First-principles data

At the LDA+SOC level, Sc3Hf2TiIr6 (Cmmm) shows a volume of 15.9 Å^3/atom. At the r²SCAN level, hexagonal SnCuLa3Se7 (#173) shows a volume of 26.6 Å^3/atom. In the lab, C12H4Br4O2 (P21/c) shows a volume of 14.55 Å³/atom (100 K, diffraction). At the rVV10 level, monoclinic C12H4Br4O2 (#14) shows a volume of 14.3 Å^3/atom. According to GGA-PBEsol, Ba2BiNbO6 (P-1) has a volume of 15.5 Å^3/atom. According to r2SCAN+SOC, trigonal Mo2Ta3Nb4 (#164) (at 4 GPa) has a volume of 17.0 Å^3/atom. In the lab, unstrained Bi4Se3 (R-3m) shows a volume of 30.08 Å³/atom (diffraction). At the HSE06+D3(BJ) level, laitakarite (Bi4Se3) (#166) ((10-10) biaxial strain, ε = +2%) shows a volume of 29.3 Å^3/atom. At the Stillinger-Weber (force field) level, monoclinic ordered CdS0.2Se0.2Te0.6 (#8) shows a volume of 30.7 Å^3/atom. At the LDA level, cubic CoMn2Si (#216) shows a volume of 10.4 Å^3/atom. At the r2SCAN+D3(BJ) level, cubic He (#225) (remark: doubtful: two programs disagree under rVV10) shows a volume of 40.2 Å^3/atom. At the rev-vdW-DF2 level, hexagonal MoTa2S4Se2 (#187) ((0001) biaxial strain, ε = +3%) shows a volume of 21.2 Å^3/atom. According to OFR2, trigonal W4Nb5 (#164) has a volume of 16.7 Å^3/atom. According to r²SCAN, monoclinic Sc5RbTe8 (#12) (+1% uniaxial strain parallel to [100]) has a volume of 32.4 Å^3/atom. According to PET-OMat-S (machine-learned potential), CoPtMn2 (I-4m2) has a volume of 12.9 Å^3/atom. At the SevenNet-l3i5 (machine-learned potential) level, AlCuF6 (R-3) shows a volume of 11.5 Å^3/atom. When ZnWO4 (P2/c) is measured, the volume is 11.03 Å³/atom (diffraction). According to r2SCAN+rVV10, ZnWO4 (C2/c) has a volume of 11.8 Å^3/atom. According to GGA-PBEsol, Ru4FeAl3 (P4/mmm) has a volume of 12.9 Å^3/atom.